Simulation summary

According to PBE, PtCu2Co2 (space group R3m) has a theoretical band gap of 0.0 eV. According to WC, ZrAl$_{2}$Sn (space group Pmm2, no. 25) (+2% uniaxial strain parallel to [100]) has a density of states within about 0.2 eV of the Fermi level of 0.437 states/eV per atom. According to PBE, K$_{2}$CO$_{3}$ (space group P6$_{3}$/mmc, no. 194) has a volume of 17 Å³/atom. Experimentally, K2CO3 (P21/c) has a volume of 15.66 Å³/atom (diffraction). According to PBEsol, SnGeSiN$_{4}$ (space group Cm, no. 8) (-0.5% equibiaxial strain in (001)) has a longest distance from N to its first shell of neighbours of 2.134 Å and a strain normal to the (001) plane of 0.193 %. According to LDA, Co$_{4}$GeBi (space group P-6m2, no. 187) has a magnetic moment of 0.2 μB/atom. According to PBEsol, ReMnAl$_{2}$Si$_{2}$ (space group P-4m2, no. 115) (remark: not the ground state) has a volume of 15 Å³/atom. At the MACE-MPA-0 (machine-learned potential) level, Pd$_{3}$Fe (space group Pmmn, no. 59) shows a lowest optical phonon at the zone centre (negative if imaginary) of 87.19 cm⁻¹. According to HSE06@PBE, BaSrZr$_{2}$O$_{6}$ (space group Pmm2, no. 25) has a theoretical smallest direct gap of 5.484 eV. According to PBE, LiNbO3-type LiTaO$_{3}$ (-4.5% equibiaxial strain in (0001)) has a theoretical smallest direct gap of 3.917 eV. Measurements on unstrained LiTaO3 (R3c) find a smallest direct gap of 4.9 eV (298 K). At the r2SCAN level, In3GaN3As (space group Pm) (-1.2% uniaxial strain along [100]) shows a density of states within about 0.2 eV of the Fermi level of 0.099 states/eV per atom, an energy relative to the unstrained cell of 1.454 meV/atom and a uniaxial stress, positive in tension of -2.148 GPa. At the PBE level, Pb$_{2}$BiNbO$_{6}$ (space group P4/mmm, no. 123) shows a density of states within about 0.2 eV of the Fermi level of 0.165 states/eV per atom. According to PET-OMat-S (machine-learned potential), NiInSn (space group Amm2, no. 38) has a volume of 20 Å³/atom.